{"compound": "MnZr2Hf3", "space_group": "Cmmm", "system": "(100) slab, 4.9 Å thick", "method": "TM", "work function [eV]": 3.8}
{"compound": "Au3Ag3La2Ca", "space_group": "P-62m", "method": "vdW-DF2", "remark": "doubtful: it includes the strain energy of another functional's geometry", "energy of mixing from CaLa2Ag6 and CaLa2Au6 in the P6/mmm structure [meV/atom]": -23.09}
{"compound": "Mg2RhCoSb2", "space_group": "C2/c", "system": "Bi substituting for Sb, 1 in 8", "method": "HSE06 hybrid DFT", "density of states within about 0.4 eV of the Fermi level [states/eV per atom]": 0.245, "spin polarisation near the Fermi level [%]": 33.52, "net spin moment of the cell [μB]": 7.603, "largest spin moment on one atom [μB]": 1.806}
{"compound": "HgO", "space_group": "P3_221", "system": "Au-on-Hg substitution, site fraction 1/12", "method": "rVV10", "net spin moment of the cell [μB]": 1, "largest spin moment on one atom [μB]": 0.284}
{"compound": "GaIr7", "space_group": "Fm-3m", "system": "neutral C interstitial, supercell of 32 atoms", "method": "DFT (PBEsol)", "density of states within about 0.4 eV of the Fermi level [states/eV per atom]": 0.802}
{"compound": "GaIn4As5", "space_group": "I-4", "method": "HISS", "calculated smallest direct gap [eV]": 0.825, "hole mass (harmonic mean over directions) [m_e]": 0.102, "measured": "Ga0.2In0.8As (alloy, F-43m): band gap 0.51 eV (film, 300 K, direct; epitaxial single crystal on (100) GaAs, n = 1e17-1e18 cm-3, electroreflectance)"}
{"compound": "TiSnO3", "space_group": "P-1", "system": "Bi-on-Sn substitution, site fraction 1/6", "method": "LDA+U", "net spin moment of the cell [μB]": 1.002, "largest spin moment on one atom [μB]": 0.833}
{"compound": "MnMoTa2", "space_group": "P4/mmm", "system": "vanadium-on-Ta substitution, site fraction 1/16", "method": "DFT (PBEsol)", "density of states within about 0.4 eV of the Fermi level [states/eV per atom]": 0.640}
{"compound": "NbHfAlO6", "space_group": "P4_2nm", "method": "HSE06 hybrid DFT", "calculated band gap [eV]": 4.1}
{"compound": "La2Pd4As3P", "space_group": "P-4m2", "system": "Ag substituting for Pd (site 1 of 3), 1 in 16", "method": "r2SCAN meta-GGA", "density of states within about 0.4 eV of the Fermi level [states/eV per atom]": 0.348}
{"compound": "VTiSrO5", "space_group": "C2/c", "system": "Rb-on-Sr substitution, site fraction 1/4", "method": "r2SCAN meta-GGA", "remark": "doubtful: the cells may differ in a second way, such as a distortion that only some of them made, so their differences needn't come from the stated change", "lattice constant a [Å]": 6.927, "lattice constant b [Å]": 9.281, "mean distance from the doped site to its 7 nearest neighbours [Å]": 2.764, "change in volume per atom [%]": 3.034}
{"compound": "PdTi10Sb5", "space_group": "C2", "system": "neutral Ti monovacancy (6-fold site), 32 atoms per supercell, pure elements as reference", "method": "r2SCAN meta-GGA", "formation energy [eV]": 1.8}
{"compound": "InSc2YN4", "space_group": "Imma", "system": "(110) slab, 9.2 Å thick", "method": "r2SCAN meta-GGA", "electron affinity [eV]": 2.3}
{"compound": "PuCoC2", "space_group": "Amm2", "method": "rVV10", "calculated band gap [eV]": 0.0}
{"compound": "double perovskite TaYSr2O6", "system": "(010) slab, 5.9 Å thick", "method": "HISS+SOC", "electron affinity [eV]": 1.4}
{"compound": "YScPd", "space_group": "Pnma", "system": "Au substituting for Pd, 1 in 8", "method": "WC", "density of states within about 0.4 eV of the Fermi level [states/eV per atom]": 1.077}
{"compound": "Bi2O2Te", "space_group": "I4/mmm", "system": "Se-on-O substitution, site fraction 1/10", "method": "DFT (PBEsol)", "density of states within about 0.4 eV of the Fermi level [states/eV per atom]": 0.103}
{"compound": "MnPdCaGe2", "space_group": "I-4m2", "system": "(100) slab, 8.3 Å thick", "method": "r2SCAN meta-GGA", "net magnetic moment [μB per atom]": 0.7}
{"compound": "PtFe4", "space_group": "I4/m", "system": "(110) slab, 4.6 Å thick", "method": "HSE06 hybrid DFT", "remark": "doubtful: it includes the strain energy of another functional's geometry", "surface energy [J/m²]": 2.2}
{"compound": "IrMoZrHf", "space_group": "F-43m", "system": "neutral antisite Hf on the Ir sublattice, supercell of 32 atoms", "method": "TASK", "density of states within about 0.4 eV of the Fermi level [states/eV per atom]": 0.561}
{"compound": "Cu4AgCo", "space_group": "P4mm", "method": "DFT (PBEsol)", "formation energy [eV per atom]": 0.1}
{"compound": "K2TlCsS2", "space_group": "Pmn2_1", "method": "WC", "remark": "doubtful: it includes the strain energy of another functional's geometry", "energy of mixing from CsKS and TlKS in the Pnma structure [meV/atom]": 2.381}
{"compound": "In3Ag3Mg", "space_group": "R-3", "system": "(10-11) slab, 12.7 Å thick", "method": "HSE06 hybrid DFT", "calculated band gap [eV]": 0.0}
{"compound": "Ba4B2N4O", "space_group": "Cmce", "method": "r2SCAN meta-GGA", "lattice constant a [Å]": 15.81, "lattice constant b [Å]": 7.296, "lattice constant c [Å]": 7.323, "measured": "a = 15.753, b = 7.291, c = 7.319 Å (diffraction, on the paper's own axes)"}
{"compound": "RhZrAs", "space_group": "Pnma", "method": "HSE06 hybrid DFT", "remark": "doubtful: it includes the strain energy of another functional's geometry", "formation energy [eV per atom]": -1.3}
{"compound": "RuWV4", "space_group": "Cmmm", "system": "(100) slab, 8.4 Å thick", "method": "r2SCAN meta-GGA", "density of states within about 0.2 eV of the Fermi level [states/eV per atom]": 0.857}
{"compound": "B2 AlRu", "system": "Be-on-Al substitution, x_Be = 12.5%", "method": "r2SCAN meta-GGA", "lattice constant a [Å]": 2.961, "mean distance from the doped site to its 8 nearest neighbours [Å]": 2.527, "change in volume per atom [%]": -2.104}
{"compound": "Pd13Si2", "space_group": "P-1", "system": "As-on-Si substitution, site fraction 1/4", "method": "r2SCAN meta-GGA", "density of states within about 0.4 eV of the Fermi level [states/eV per atom]": 0.779}
{"compound": "Al2Fe", "space_group": "Fddd", "system": "Mn-on-Fe substitution, site fraction 1/16", "method": "r2SCAN+rVV10", "remark": "doubtful: the moment doesn't fit the electron count, so bands are partly filled on this k-mesh", "net spin moment of the cell [μB]": 0.852, "largest spin moment on one atom [μB]": 2.264}
{"compound": "NiCo3Ru2", "space_group": "P3m1", "system": "(11-20) slab, 5.2 Å thick", "method": "DFT (PBEsol)", "surface energy [J/m²]": 3.0}
{"compound": "TiHfAsP", "space_group": "P-3m1", "system": "(11-20) slab, 7.2 Å thick", "method": "DFT (PBEsol)", "density of states within about 0.2 eV of the Fermi level [states/eV per atom]": 0.729}
{"compound": "OsK2O2F4", "space_group": "C2/m", "method": "HSE06 hybrid DFT", "remark": "doubtful: two programs disagree under PBEsol", "lattice constant a [Å]": 9.857, "lattice constant b [Å]": 6.016, "lattice constant c [Å]": 4.729, "mean distance to the nearest neighbour [Å]": 2.092, "mean distance from K to its 12 nearest neighbours [Å]": 2.968}